Calculated properties

According to DFT-HSE06, a nanosheet of MoSSe (space group P-3m1) (2 layers) has a calculated band gap of 1.8 eV. In experiments on MoSSe (P3m1), the optical gap is 1.68 eV (film, 1 layer, photoluminescence). According to PBE0@PBE, the (100) surface of BaZrO3 (space group I4/mcm) (6.0 Å film) has a calculated band gap of 5.6 eV. Measurements on bulk BaZrO3 (cubic perovskite, Pm-3m) find a band gap of 4.74 eV (UV-visible transmittance). At the DFT-PBE level, the (100) InAlO3 surface (space group C2/m) (19.2 Å film) shows a calculated band gap of 2.4 eV. According to DFT-PBEsol, the (11-20) rhombohedral germanium selenide surface (15.7 Å film) has a calculated band gap of 0.5 eV. As measured, bulk GeSe (orthorhombic, Pnma) has a band gap of 1.16 eV. At the r2SCAN+rVV10 level, the (0001) surface of W4Cr (space group R-3m) (9.0 Å film) shows a calculated band gap of 0.0 eV. At the AM05 level, the (110) zinc-blende indium antimonide surface (space group F-43m) (14.1 Å film) shows a calculated band gap of 0.4 eV. In the lab, bulk InSb (sphalerite, F-43m) shows a band gap of 0.18 eV (at Γ). At the HSE06@PBE level, yttrium niobate (space group P2/c) shows a calculated band gap of 5.4 eV. In experiments on YNbO4 (C2/c), the optical gap is 4.3 eV (luminescence excitation spectrum). At the HSE06@PBE level, the (010) monoclinic sodium hydroxide surface (space group P2_1/m) (8.4 Å film) shows a calculated band gap of 4.3 eV.